trigonal Tb2O3 (terbium sesquioxide) in P-3m1, trigonal, biaxially strained by -1% in the (0001) plane by SevenNet-0 (machine-learned potential) -> volume 13.9 Å³/atom; vs experiment: unstrained Tb2O3 (C2/m): volume 14.19 Å³/atom (diffraction)
Hf4PtPd in P4/mmm, +0.75% biaxial strain in the (001) plane by MACE-MPA-0 (machine-learned potential) -> volume 19.5 Å³/atom
rhombohedral Pb7 S3 Se1 Te3 in R3m, rhombohedral, biaxially strained by -3% in the (10-10) plane by DFT (PBEsol) -> volume 28.2 Å³/atom
monoclinic Ag2 Li1 Rb1 Se2 in C2/m, monoclinic by HSE06 hybrid DFT -> volume 33.4 Å³/atom
monoclinic Al2 S1 Se2 in Cc, monoclinic by DFT (PBEsol) -> volume 23.6 Å³/atom
triclinic CuV2O6 (copper metavanadate) in P-1, triclinic, uniaxial strain ∥ [001]: +1% by DFT (PBEsol) -> volume 12.8 Å³/atom
LuSbO4 in I41/amd by r2SCAN meta-GGA -> volume 14.2 Å³/atom
Nb2PdSe4 in C2/m by PET-MAD-S 1.6 (machine-learned potential) -> volume 20.1 Å³/atom
Sn3Si in Imm2, at 1.5 GPa by DFT (PBEsol) -> volume 29.6 Å³/atom
TlSr2BiO5 in Immm by DFT (PBEsol) -> volume 17.0 Å³/atom
orthorhombic Co2 Rh3 V3 in Immm, orthorhombic by DFT (PBEsol) -> volume 12.4 Å³/atom
orthorhombic Au1 Cu8 Pd5 in Amm2, orthorhombic, P = 5 GPa by r2SCAN meta-GGA -> volume 12.8 Å³/atom